| crystal | space group | case | functional | remark | calculated band gap [eV] | expt. |
|---|---|---|---|---|---|---|
| SrAl12O19 | P63/mmc | - | r2SCAN+rVV10 | - | 5.53 | band gap = 7.6 eV (magnetoplumbite, approximate) |
| Al3 Hf2 Ru1 | P6<sub>3</sub>/mmc | - | r²SCAN | - | 0.00 | - |
| Ga2 U1 | P6/mmm | - | r²SCAN | - | 0.00 | band gap = 0 eV (metallic, no gap) |
| Ca3La3Au4 | Amm2 | - | r²SCAN | - | 0.00 | - |
| InVO4 | Cmcm | - | G0W0 with spin-orbit coupling | - | 5.37 | - |
| Nb2S9 | P-1 | - | HSE06 | - | 2.04 | - |
| clinopyroxene MgGeO<sub>3</sub> | - | - | HSE06 | - | 4.61 | MgGeO3 (Pbca): optical gap = 5.68 eV (polycrystal, 295 K, diffuse reflectance) |
| Nb2 Ni1 O6 | P4<sub>2</sub>/mnm | - | HSE06 | - | 3.59 | Nb2 Ni1 O6 (columbite-type orthorhombic, Pbcn): band gap = 2.2 eV |
| YFe4Al | F-43m | - | r²SCAN | - | 0.00 | - |
| H2 Na1 P1 | C2/c | - | HSE06 | - | 3.13 | - |
| Ca1 O3 Sn2 | Pnma | start: r²SCAN | GW (G0W0@r2SCAN) | - | 2.54 | - |
| Al4 Ca1 Mg8 | I4/mmm | - | r²SCAN | - | 0.00 | - |
| Cu1 In5 S8 | F-43m | - | HSEsol | - | 1.18 | Cu1 In5 S8 (alloy, Fd-3m): band gap = 1.28 eV (300 K, photoresponse edge of a surface barrier) |
| Na1 O2 Sc1 | R-3m | - | HSE06 | - | 3.31 | - |
| Mg2SnO4 | P-3m1 | - | HSE06 | - | 3.72 | - |
| K1 O2 Sc1 | R-3m | - | an optimally tuned hybrid | - | 6.33 | - |
| TmMgGa | P-62m | - | r²SCAN | 4f levels left out | 0.00 | - |
| Mg3 N2 | Pn-3m | - | HSE06 | - | 2.21 | Mg3 N2 (Ia-3): band gap = 2.8 eV |
| chalcopyrite BeGeAs<sub>2</sub> | - | - | TASK | - | 1.26 | - |
| Al6 La1 Rh1 | P4/mmm | - | r2SCAN+rVV10 | - | 0.00 | - |
| As1 Cd1 Ga1 S1 | R3m | - | HSE06 | - | 1.47 | - |
| SmTe | Pm-3m | - | HSE06 | 4f levels left out | 0.00 | SmTe (Fm-3m): band gap = 0.65 eV |
| Al12 In1 Mg16 | I-43m | - | r²SCAN | - | 0.00 | - |
| Cu4 Sc3 Si4 | Immm | - | PBEsol | - | 0.00 | - |